With AFQMC, we obtain for RbK2P (Fm-3m) a volume of 31.4 Å³/atom.

With rVV10, we obtain for NbSi2 (Cmcm) (+2.4% biaxial strain in the (001) plane) a volume of 16.1 Å³/atom. Measurements on unstrained NbSi2 (P6222) find a volume of 14.60 Å³/atom (diffraction).

Calculations on NaAg2BiCl6 (R3) with DFT-PBEsol yield a volume of 25.3 Å³/atom.

With DFT (LDA), we obtain for ordered Sn0.5Ge0.5 (P-6m2) (+1.5% uniaxial strain along [0001]) a volume of 27.5 Å³/atom.

With DFT-r2SCAN, we obtain for L12 PdCu3 a volume of 12.4 Å³/atom. As measured, it has a volume of 12.56 Å³/atom (diffraction).

Calculations on KN3 (R-3m) with PET-OMat-S+D3(BJ) (machine-learned potential) yield a volume of 20.3 Å³/atom. Measurements on KN3 (I4/mcm) find a volume of 16.62 Å³/atom (diffraction).

With DFT-HSE06, we obtain for LaScPt2Zn (I-4m2) a volume of 21.0 Å³/atom.

With DFT-r2SCAN, we obtain for AgCuGa2O4 (P-6m2) (-3.6% biaxial strain in the (0001) plane) a volume of 10.8 Å³/atom.

Calculations on RbK2H2F (I4/mmm) with DFT-r2SCAN yield a volume of 22.4 Å³/atom.

With DFT-PBEsol, we obtain for Sc2BiGaO (P4/mmm) a volume of 19.0 Å³/atom.

Calculations on Zr4InSnN2 (P-6m2) with DFT-PBEsol yield a volume of 16.9 Å³/atom.

With DFT (LDA), we obtain for Hg2GePbBi4 (I-4) a volume of 35.3 Å³/atom.